DFT results

With GGA-PBEsol, we obtain for AgSbSe2 [Pnma] (on the lattice of AgSbS2) a computed smallest direct gap of 1.092 eV. With HSE, we obtain for MgMoO4 [P21/c] a computed smallest direct gap of 6.120 eV. In the lab, MgMoO4 (C2/m) shows an optical gap of 4.97 eV (the energy at which the edge's Urbach tails converge, from 100 to 500 K, by optical absorption, on a single crystal). Calculations on SnTiO3 [P2_1/m] with DSH yield a computed smallest direct gap of 3.693 eV. Calculations on CaTiO3 [R3c] with HSE yield a computed smallest direct gap of 4.501 eV. As measured, CaTiO3 (orthorhombic perovskite, Pnma) has a smallest direct gap of 3.5 eV (Gamma-Gamma, approximate). Calculations on Sc3GaO6 [P-3m1] (on the lattice of Sc3InO6) with revM11 yield a computed smallest direct gap of 9.138 eV. Calculations on Zn5S2Se3 [R3m] with BLYP+D3 yield a computed smallest direct gap of 1.472 eV. As measured, ZnS0.4Se0.6 (alloy, F-43m) has a band gap of 2.83 eV (film, optical transmittance). Calculations on MgZnSe2 [R3m] (-1.2% biaxial strain in the (0001) plane) with evGW0@r2SCAN yield a computed smallest direct gap of 3.390 eV. With HSE, we obtain for CdO [I4/m] (+3.6% uniaxial strain along [100], other dimensions held) a computed smallest direct gap of 1.547 eV, an E(ε) − E(0) of 9.067 meV atom⁻¹ and a longitudinal stress in uniaxial tension (+) or compression (−) of 4.157 GPa. When unstrained CdO (rock salt, Fm-3m) is measured, the smallest direct gap is 2.3 eV.